Crystal  Space group  Functional  Result  experiment
wurtzite MgSe  P63mc  LDA  V/N 25.8 Å3/atom  -
tetragonal SnBeS2  P-4m2  r²SCAN  E_f -0.49 eV atom⁻¹  -
B2 IrAl  -  LAK  E_f -1.09 eV atom⁻¹  formation enthalpy -185 kJ/mol (give or take 0.018, by direct synthesis calorimetry)
trigonal Cd2SrAs2  P-3m1  PBEsol  V/N 25.1 Å3/atom  -